[LDA] NiTeS, neutral Ni vacancy in a sheet, 36-atom supercell, referenced to the pure elements (remark: doubtful: it includes the strain energy of another functional's geometry): defect formation enthalpy ΔHf = 1.13 eV
[r2SCAN+SOC] Cu3Pd4Pt [Pmma, #51], neutral Pt antisite on the Cu site (site 1 of 3), 32-atom supercell, referenced to the pure elements (remark: doubtful: it includes the strain energy of another functional's geometry): defect formation enthalpy ΔHf = 0.09 eV
[LDA] CoMnGe(10-10) surface [P63/mmc, #194], 13.9 Å thin film: calculated energy gap = 0.00 eV
[r2SCAN] GaAlAsSb [Pmm2], (010) surface, 14.6 Å film: calculated minimum vertical band gap = 1.139 eV
[HSE06] Al3MnV12 [Pmmm, #47], neutral Al vacancy (site 1 of 2), 32-atom simulation cell: average DOS within approximately ±0.4 eV of the Fermi level = 0.835 states/eV per atom
[HISS] Zr4PN2 [Cmcm], neutral He interstitial, 28-atom cell: average DOS within approximately ±0.4 eV of the Fermi level = 0.332 states/eV per atom
[PBEsol] PbCs4Ge3Sb4 [Cm, #8]: enthalpy of formation = -0.26 eV atom⁻¹
[r2SCAN+rVV10] AlGaZnSc [Pmmm, #47], neutral Al antisite on the Sc site, 32-atom supercell, referenced to the pure elements: defect formation enthalpy ΔHf = 2.95 eV
[r2SCAN+D3(BJ)] InBaP [P4/nmm, #129], neutral In antisite on the Ba site, 24-atom simulation cell (remark: doubtful: the average over energy may be far from the value at the Fermi level itself, and can even change the other way): average DOS within approximately ±0.4 eV of the Fermi level = 0.264 states/eV per atom
[PBEsol] ilmenite-type cobalt(II) titanate: average DOS within approximately ±0.4 eV of the Fermi level = 0.493 states/eV per atom, spin polarisation in the vicinity of the Fermi level = -97.53 %, largest single-site spin moment (m_max) = 2.490 μ_B [expt.: ordered moment = 3.08 μB (ilmenite, for Co, 1.5 K, neutron powder diffraction)]
[r2SCAN+rVV10] TiCo [Pnma]: average DOS within approximately ±0.4 eV of the Fermi level = 0.827 states/eV per atom
[LDA] MgHfSb [P4/nmm], (001) surface, 7.3 Å film (remark: doubtful: it includes the strain energy of another functional's geometry): surface energy per unit area = 0.70 J m-2